Simulation summary

SCAN run on magnesium tin nitride (R3m) finished: theoretical band gap = 0.00 eV; vs experimental value: MgSnN2 (alloy, Fm-3m): band gap = 2.3 eV
PET-OMAD-S (machine-learned potential) run on Ge2SnTa (P3m1) (remark: without LO-TO splitting) finished: top optical phonon = 242 cm-1
PET-OMat-S (machine-learned potential) run on GeIrNiSi (Pmc2_1) finished: volume = 14.0 Å³/atom
DFT-PBE run on SnGeSi3 (R3m), +2% biaxial strain in the (0001) plane finished: volume = 24.9 Å³/atom
PET-MAD-S 1.6 (machine-learned potential) run on tantalum nitride (P6_3mc) finished: elastic constant C44 = 69.64 GPa, Poisson's ratio (Hill average) = 0.355, longitudinal speed of sound in a polycrystal = 5.541 km/s, transverse speed of sound in a polycrystal = 2.629 km/s, elastic Debye temperature = 375.9 K
DFT-PBEsol run on sodium octafluoroprotactinate(V) (I4/mmm), [001] axis strained uniaxially by +1.2% (remark: without LO-TO splitting) finished: top optical phonon = 531 cm-1
DFT (LDA) run on Al2LaO6Y (I-42m), pressure: 12 GPa finished: theoretical smallest direct gap = 3.514 eV
DFT-PBE run on ordered In0.75Ga0.25N (P3m1) finished: lattice constant a = 3.493 Å, lattice constant c = 11.37 Å, density = 6.499 g/cm³, mean distance to the nearest neighbour = 2.098 Å, shortest distance from N to its first shell of neighbours = 1.952 Å, longest distance from N to its first shell of neighbours = 2.204 Å
DFT-PBE run on BrISn, freestanding sheet finished: lowest optical phonon at the zone centre (negative if imaginary) = 54.30 cm⁻¹
MS2 run on B27-titanium monoboride finished: density of states within about 0.2 eV of the Fermi level = 0.448 states/eV per atom
PET-OMat-S (machine-learned potential) run on C3GeSi3Sn (Pm), uniaxial [001] strain of +1.5%, laterally clamped finished: energy relative to the unstrained cell = 2.906 meV/atom, uniaxial stress, positive in tension = 4.277 GPa
PET-OMAD-S (machine-learned potential) run on Ba2O6PbZr (P4/mmm), pressure: 2.5 GPa finished: volume = 14.9 Å³/atom
DFT (LDA) run on SSeZr (P3m1) (remark: doubtful: it includes the strain energy of another functional's geometry) finished: energy of formation = -1.56 eV/atom
optB88-vdW run on ordered In0.5Ga0.5Sb (P3m1) finished: volume = 32.9 Å³/atom
DFT (LDA) run on cubic indium nitride, [111] axis strained uniaxially by +2% finished: lowest optical phonon at the zone centre (negative if imaginary) = 459.0 cm⁻¹
DFT-PBEsol run on TiIrO4 (Cmmm), +1% uniaxial strain along [001] finished: lowest optical phonon at the zone centre (negative if imaginary) = -105.1 cm⁻¹